{"compound": "body-centered tetragonal ZnO", "system": "-0.5% equibiaxial strain in (001)", "method": "GGA-PBE", "remark": "doubtful", "one-third of the trace of the high-frequency dielectric tensor": 5.192, "n∞ (orientational average)": 2.279, "observed": "unstrained ZnO (wurtzite, P63mc): electronic permittivity = 3.7 (298 K), refractive index = 2.029 (one of two listed values)"}
{"compound": "In₃Al₄P₄As₃", "space_group": "R3m", "method": "GGA-PBE", "unit-cell edge length a [Å]": 4.088, "c-axis lattice parameter [Å]": 70.49, "D_calc [g/cm³]": 3.911, "average nearest-neighbor distance [Å]": 2.473}
{"compound": "wurtzite Si₀.₅Ge₀.₅", "space_group": "P6₃mc", "method": "GFN1-xTB (tight binding)", "GH [GPa]": 38.12, "E_Hill [GPa]": 97.91, "c11 [GPa]": 133.2, "c12 [GPa]": 52.18, "c13 [GPa]": 39.79, "c33 [GPa]": 150.7}
{"compound": "ScNbO4", "space_group": "Cmmm", "system": "+3% uniaxial strain along [010]", "method": "HSE06 hybrid DFT", "computed smallest direct gap [eV]": 3.598, "observed": "ScNbO4 (P2/c): optical gap = 4.8 eV (from a fit with excitons, not a Tauc plot, at room temperature, by diffuse reflectance, on a powder)"}
{"compound": "AuIn2Sb2", "space_group": "P-1", "method": "PET-OMAD-S (machine-learned potential)", "remark": "without LO-TO splitting", "highest optical phonon frequency at Γ [cm^-1]": 141}
{"compound": "yavapaiite-type BaMoP₂O₈", "method": "GGA-PBEsol", "minimum first-shell distance around O [Å]": 1.519, "first-shell O bond distance (max.) [Å]": 1.562}
{"compound": "NbMoS₃Se", "space_group": "P3m1", "method": "GFN1-xTB (tight binding)", "remark": "doubtful: it relaxed to a cell whose proportions differ from the given one's by over 8%", "atomic volume [Å^3/atom]": 17.3}
{"compound": "Hf₂Zr₃Pb", "space_group": "P6̄m2", "system": "lattice fixed to that of Hf₂Zr₃Ga", "method": "rSCAN", "electronic DOS in a window of about ±0.2 eV centered on the Fermi energy [states/eV per atom]": 0.642}